DFT results

With r2SCAN+rVV10, we obtain for zinc blende GaN co-doped with 16.7% Ca and 8.33% Ta on the cation sites (stress-free, one quasi-random Ga36Ca8Ta4N48 cell) (remark: not checked against measurements) a lattice constant a of 4.640 Å. With DFT-r2SCAN, we obtain for wurtzite GaN with Sb on 8.33% of the cation sites (stress-free, one quasi-random Ga44Sb4N48 cell) (remark: not checked against measurements) a lattice constant a of 3.225 Å and a lattice constant c of 5.250 Å. With DFT-PBEsol, we obtain for L12 Al3Sc [Pm-3m] an a of 4.071 Å. In the lab, Al3Sc (Pm-3m) shows a = 4.103 Å (L12 ordered cubic, 300 K). With DFT (LDA), we obtain for polar orthorhombic (Pca21) HfO2 with Ce on 6.25% of the cation sites ((111) film at -2% biaxial strain, one quasi-random Hf30Ce2O64 cell) (remark: not checked against measurements) a lattice constant a of 5.150 Å, a unit-cell dimension along the b axis of 4.975 Å and a lattice constant c of 5.003 Å.